First-principles data

Crystal  Space group  System  Functional  Remark  Result  lab value
Cs₂PdF₆  P3̄m1  P = 5 GPa  DFT-PBEsol  -  low-frequency dielectric constant 5.3  -
hafnium molybdate (HfMo₂O₈)  P3̄m1  -  DFT-PBEsol  doubtful: it includes the strain energy of another functional's geometry  heat of formation -2.40 eV/atom  -
CaMg₂Sb₂  P3̄m1  uniaxial [112̄0] strain of +0.5%  SG4  -  volume per atom 27.8 Å3/atom  unstrained CaMg2Sb2 (P-3m1): volume 28.51 Å³/atom (diffraction)
Ti₄Cd  Fmmm  -  DFT-PBEsol  doubtful: it relaxed to a cell whose proportions differ from the given one's by over 8%  volume per atom 17.2 Å3/atom  -
Sc₃Se₂Te₂  C2/m  -  DFT-PBEsol  -  compression modulus 50 GPa  -
Sn₂GeSe₆  R3̄  -  vdW-DF2  without LO-TO splitting  maximum zone-center phonon frequency (no LO-TO splitting) 212 1/cm  -
hafnium ditelluride (HfTe₂)  P6₃mc  -  r2SCAN+rVV10  -  D_calc 7.660 g/cm³; mean NN distance 2.882 Å; cell parameter a 3.973 Å; lattice parameter c 13.76 Å; ⟨dNN⟩ (Hf site, 6-fold coordination) 2.883 Å  -
Na₂InBi  Cmcm  -  DFT-PBEsol  -  D_calc 5.351 g/cm³; mean NN distance 3.152 Å; cell parameter a 9.369 Å; unit cell dimension b 8.375 Å; lattice parameter c 5.850 Å; ⟨dNN⟩ (In site, 4-fold coordination) 3.066 Å  -
ordered Ge₀.₂Si₀.₈  I4̄m2  P = 1 GPa  Tersoff (force field)  -  lowest zone-center optical phonon frequency (negative if imaginary) 101.9 1/cm  -
B₂NP  I4̄2d  uniaxial [100] strain of +2%  WC  -  computed VBM–CBM gap 2.10 eV  -
WTaGe₂Si₂  Amm2  -  DFT-r2SCAN  -  λe-ph 0.246; electronic mean free path at room temperature 13.19 nm  -
RbGaH₄  F4̄3m  same cell size and shape as CsGaH₄  DFT-PBEsol  without LO-TO splitting  maximum zone-center phonon frequency (no LO-TO splitting) 1776 1/cm  -